[DFT-PBE] Cd2P3I (C2/c, no. 15), (001) surface, 7.4 Å thick layer (remark: doubtful: it includes the strain energy of another functional's geometry): surface energy σ = 0.56 J/m²
[DFT-PBEsol] wurtzite Si0.5Ge0.5 (P63mc, no. 186), (10-10) surface, 13.6 Å slab, dangling bonds saturated with H: VBM depth below vacuum = 4.31 eV
[MACE-MPA-0 (machine-learned potential)] ordered Ga0.75Al0.25Sb (Cm, no. 8), (010) surface, 10.8 Å thick layer: surface energy σ = 0.47 J/m²
[DFT (r2SCAN)] ScAlGa6O12 (P1): calculated E_g = 3.49 eV
[DFT-PBEsol] RuIr2Si6 (I4/mmm, no. 139), (100) surface, 7.9 Å thick layer: surface energy σ = 1.46 J/m²
[DFT-PBE] wurtzite GaN (P63mc), (10-10) surface, 11.2 Å film: electron affinity χ = 4.21 eV [measured: electron affinity = 4.06 eV ((10-10) face, scanning tunnelling spectroscopy in vacuum)]
[DFT-PBE] Mg5ZnO6 (C2/m), (100) surface, 4.5 Å film: surface energy σ = 2.21 J/m²
[vdW-DF-cx] Mo4ReS10 (Cm, no. 8), free-standing 2D crystal, 1-layer slab: work function = 4.31 eV
[DFT-PBEsol] wurtzite InAs (P63mc), (10-10) surface, 7.5 Å film: calculated E_g = 0.81 eV [measured: InAs (wurtzite, P63mc): band gap = 0.44 eV (nanostructure, 300 K, polarized photocurrent spectroscopy)]
[DFT (LDA)] Janus PtSSe (P3m1), sheet, 1 layer (remark: doubtful): electron affinity χ = 4.76 eV
[optB88-vdW] Zr3CuAu3Pb2 (P-62m) (remark: doubtful: the cell and its end members may not have kept one structure): ΔE_mix vs. P-62m Zr3Cu4Pb2 and P-62m Zr3Au4Pb2 = 23.05 meV/atom
[PBE+D3(BJ)] Ga2AlN3 (Cm): calculated largest eigenvalue gap in the neighborhood of the Fermi level = 2.683 eV, calculated energy gap between occupied and unoccupied states = 2.683 eV [measured: Ga2AlN3 (alloy, P63mc): band gap = 4.09 eV (film, photoluminescence peak)]
[rev-vdW-DF2] carbon (R-3m, no. 166), free-standing 2D crystal, 5-layer-thick film: electron affinity χ = 4.46 eV [measured: C (graphene, P6/mmm): electron affinity = 4.6 eV (monolayer)]
[DFT (r2SCAN)] ordered Mg1.5Zn0.5In (P-62m, no. 189): electronic density of states near the Fermi level (within about 0.2 eV) = 0.356 states/eV per atom, polycrystalline shear modulus in the Voigt-Reuss-Hill approximation = 13.03 GPa, E_VRH = 35.77 GPa, C11 = 62.75 GPa, C12 = 37.65 GPa, C13 = 32.57 GPa
[optB88-vdW] HfZrCN (P3m1), (11-20) surface, 9.6 Å film (remark: doubtful: it includes the strain energy of another functional's geometry): surface energy σ = 2.98 J/m²
[DFT-PBEsol] ScCd3, (0001)-oriented film, thickness ≈ 10 Å, Zn substituted for the outermost Cd (remark: doubtful): electronic density of states near the Fermi level (within about 0.2 eV) = 0.669 states/eV per atom
[WC] PdInSn (P3m1, no. 156), neutral antisite Sn on the In sublattice (Sn_{In}), 27-atom simulation cell, with respect to the elemental phases (remark: doubtful: it includes the strain energy of another functional's geometry): E_f = -0.11 eV
[PBE+D3(BJ)] BiSbSeTe2 (C2/m, no. 12): lattice parameter along the a axis = 19.84 Å, lattice constant b = 4.241 Å, c-axis lattice parameter = 7.356 Å, volumetric mass density = 7.190 g cm⁻³, average nearest-neighbor distance ⟨d_NN⟩ = 2.996 Å, angle β between the conventional lattice vectors a and c = 97.07 °
[DFT-PBE] Ba2TiNbO6 (Cmmm, no. 65): electronic density of states near the Fermi level (within about 0.4 eV) = 0.219 states/eV per atom
[DFT-PBEsol] Lu2Pd2In, (100)-oriented film, film thickness ~8 Å, plane indexed on the ordered lattice (remark: doubtful): electronic density of states near the Fermi level (within about 0.2 eV) = 0.670 states/eV per atom
[DFT (LDA)] SbInSe2Te, sheet (remark: doubtful): electron affinity χ = 4.35 eV
[DFT-PBE] CdZnSSe (Pmm2, no. 25): average volume per atom = 24.7 Å³/atom
[DFT-PBEsol] sodium ferrite (C2/m, no. 12), Ag on the Na site (Ag_{Na}), on 1 of 8 sublattice sites: lattice parameter along the a axis = 5.322 Å, lattice constant b = 2.980 Å, c-axis lattice parameter = 5.619 Å, average distance from the impurity site to the 6 nearest atoms = 2.411 Å, relative change in volume per atom = 0.457 %
[DFT-PBEsol] Ag3Cu3Sn2 (Pmm2): electronic density of states near the Fermi level (within about 0.4 eV) = 0.265 states/eV per atom
[DFT (r2SCAN)] Al5Ga3PAs7 (Cm, no. 8): average volume per atom = 22.6 Å³/atom
[DFT-PBE] Nb2CN (Imm2, no. 44), (100) surface, 7.5 Å thick layer: surface energy σ = 2.67 J/m²
[DFT (LDA)] TlBS3 (P21/c, no. 14), (010) surface, 17.6 Å thick layer: VBM depth below vacuum = 4.90 eV
[DFT-PBE] monoclinic NiP2 (C2/c), (001) surface, 12.1 Å film: work function = 4.93 eV
[RPBE] Pt3Al (Pm-3m, no. 221), (111) surface, 8.9 Å thick layer: electronic density of states near the Fermi level (within about 0.2 eV) = 0.876 states/eV per atom
[DFT (r2SCAN)] W2CrMoO12 (Pmm2, no. 25): electronic density of states near the Fermi level (within about 0.4 eV) = 0.101 states/eV per atom
[DFT-PBE] cesium hexafluoroaluminate (Fm-3m, no. 225), H on the F site (H_{F}), on 1 of 24 sublattice sites: lattice parameter along the a axis = 9.420 Å, average distance from the impurity site to its closest neighbour = 1.740 Å, relative change in volume per atom = -0.066 %
[SevenNet-l3i5 (machine-learned potential)] Ba2S3 (I41md): heat of formation = -1.64 eV/atom